Simulation summary

Formula; Symmetry; Case; experiment; Method; Remark; Result
α-tin; Fd-3m; -; -; DFT-r2SCAN; -; density of states at the Fermi level 0.016 states/eV per atom
KLaRu2O6 (potassium lanthanum ruthenium oxide); Imm2; -; -; DFT-r2SCAN; -; "density of states within about 0.2 eV of the Fermi level 0.257 states/eV per atom; spin polarisation near the Fermi level -99.21 %; largest spin moment on one atom 1.408 μB"
cubic lanthanum aluminum oxide; -; +2.4% biaxial strain in the (001) plane, other dimensions held; -; DFT-PBEsol; -; "mean distance to the nearest neighbour 2.066 Å; shortest distance from O to its first shell of neighbours 1.886 Å; longest distance from O to its first shell of neighbours 1.931 Å"
intermetallic AgCuAl; R3m; on the lattice of AgCuIn; -; DFT-PBE; doubtful; density of states within about 0.2 eV of the Fermi level 0.335 states/eV per atom
ScInYN3 (scandium indium yttrium nitride); P-3m1; -; -; PW91; -; computed smallest direct gap 0.956 eV
Pb2NbSnO6; P4/mmm; -; -; DFT-PBE; -; volume 14.1 Å³/atom
HfTi2SiO8; Pmmm; at 2.5 GPa; -; DFT-PBEsol; -; volume 10.2 Å³/atom
NaHS; P21/m; -; "a = 3.916, b = 4.454, c = 5.938 Å (4 K, neutron powder diffraction, on the paper's own axes); NaHS (rhombohedral, R-3m): density = 1.79 g/cm³"; DFT-PBEsol; -; "lattice constant a 3.796 Å; lattice constant b 4.501 Å; lattice constant c 5.853 Å; density 1.887 g/cm³; mean distance to the nearest neighbour 1.771 Å; β of the conventional cell 99.40 °"
GaAl2P3 (gallium aluminum phosphide); Cc; -; -; DFT-PBEsol; -; mean distance from the P site to its 4 nearest neighbours 2.364 Å
tantalum phosphide; P-6m2; -; -; DFT-PBE; -; energy of formation -0.95 eV/atom
ordered Zr0.8Ti0.2O2; Immm; -; -; DFT-r2SCAN; doubtful; hole mass (harmonic mean over directions) 0.707 m_e
ordered In0.5Ga0.5Te; -; sheet; -; DFT-PBEsol; doubtful; ionization energy 5.30 eV
HfNiSi4; Amm2; at 4 GPa; -; PET-OMAD-S (machine-learned potential); -; volume 13.6 Å³/atom
lead scandium niobate; Amm2; +0.5% uniaxial strain along [100]; -; DFT-PBEsol; doubtful; mean electron mass 0.97 m_e
Cd2SeTe; Ima2; -; -; DFT-r2SCAN; -; volume 32.0 Å³/atom
Ag2HgSiTe4; I-42m; -; -; PET-OMAD-S (machine-learned potential); -; "shear modulus (Hill average) 14.16 GPa; Young's modulus (Hill average) 38.44 GPa; elastic constant C11 57.20 GPa; elastic constant C12 39.06 GPa; elastic constant C13 38.66 GPa; elastic constant C33 56.60 GPa"